How well do first-principles methods describe MnP-type ZrTe?

Volume
- calculated, DFT-HSE06: 24.23 Å³/atom
- calculated, mBEEF: 24.17 Å³/atom
- calculated, optB88-vdW: 25.33 Å³/atom
- calculated, r2SCAN+rVV10: 24.48 Å³/atom
- calculated, HISS: 24.21 Å³/atom
- calculated, DFT (LDA): 23.5 Å³/atom
- calculated, revTPSS: 24.07 Å³/atom
- calculated, DFT-PBEsol: 23.73 Å³/atom
- calculated, SevenNet-l3i5 (machine-learned potential): 24.87 Å³/atom
- calculated, MACE-MPA-0 (machine-learned potential): 24.51 Å³/atom
- calculated, r2SCAN+SOC: 24.78 Å³/atom
- calculated, DFT-PBE: 24.73 Å³/atom
- calculated, OFR2: 24.11 Å³/atom
- calculated, DFT-r2SCAN: 24.78 Å³/atom
- measured: 24.20 Å³/atom (293 K, diffraction)